First-principles data

SnGe4Se2Te3(0 1 0) surface [Cm, #8], 6.2 Å thick | HSE06@PBE | electron affinity 4.1 eV
TlAlPAs(11-20) surface [P3m1, #156], 8.2 Å thick | PBE0@PBE | electron affinity 3.6 eV
InAlS3(10-10) surface [R-3, #148], 7.3 Å thick | DFT-PBE | electron affinity 4.9 eV
zincblende ZnSe(1 1 0) surface [F-43m, #216], 6.0 Å thick | DFT-PBEsol | electron affinity 3.7 eV; vs experiment: electron affinity = 4.12 eV ((110) face, photoemission ionisation energy minus band gap)
BGaAlP3(0 1 0) surface [Imm2, #44], 3.6 Å thick | PBE+D3 | electron affinity 3.9 eV
AsI3 [P-31m], sheet, 2 layers | HSE06+D3(BJ) | electron affinity 3.9 eV
AlN [F-43m], (110) surface, 6.2 Å film | DFT-r2SCAN | electron affinity 2.9 eV; vs experiment: AlN (wurtzite, P63mc): electron affinity = 1.9 eV (298 K)
monteponite (CdO), (0 0 1) face, 4.7 Å thick | RPBE | electron affinity 4.7 eV
PbSn4Se5(1 0 0) surface [I4/mmm, #139], 8.6 Å thick | DFT (LDA) | electron affinity 4.1 eV
Pb3Cd2SeTe4(11-20) surface [R-3m, #166], 8.8 Å thick | DFT-PBEsol | electron affinity 4.1 eV
Al2PSb(11-20) surface [R3m, #160], 16.6 Å thick | LAK | electron affinity 4.0 eV
PtSSe, nanosheet | DFT-PBE (remark: doubtful) | electron affinity 4.7 eV
zincblende GaSb(1 1 0) surface, 17.1 Å thick | DFT (LDA) | electron affinity 4.2 eV; vs experiment: electron affinity = 4.06 eV (single crystal, (110) face, photoelectric threshold minus gap)
BiInSe3, nanosheet | DFT-PBEsol (remark: doubtful) | electron affinity 4.6 eV
t-ZrO2(1 0 0) surface, 5.4 Å thick | DFT-PBE | electron affinity 2.2 eV; vs experiment: ZrO2 (phase not stated): electron affinity = 2.07 eV
Ruddlesden-Popper Ba2SnO4(0 0 1) surface [I4/mmm, #139], 6.6 Å thick | HSE06@PBE | electron affinity 1.1 eV
BAs [P-6m2, #187], nanosheet, 4 monolayers | DFT-PBE (remark: doubtful) | electron affinity 4.5 eV
In3PAs2(11-20) surface [P3m1, #156], 8.5 Å thick | r2SCAN+rVV10 | electron affinity 3.9 eV
24H-CdI2 [P3m1], sheet, 3 layers | optB88-vdW | electron affinity 4.0 eV
PtPdSe2S2(0 1 0) surface [P21/c, #14], 5.6 Å thick | HSE06@PBE | electron affinity 5.0 eV
NbN [I41md], (110) surface, 7.1 Å film | DFT-HSE06 | electron affinity 2.4 eV
CdCl2 [R-3m, #166], nanosheet, 2 monolayers | HSE06@PBE | electron affinity 3.9 eV
TaVO5(1 0 0) surface [Pmn21, #31], 7.5 Å thick | DFT-r2SCAN | electron affinity 4.8 eV
3R-WS2 [R3m], sheet, 1 layer | rev-vdW-DF2 | electron affinity 4.0 eV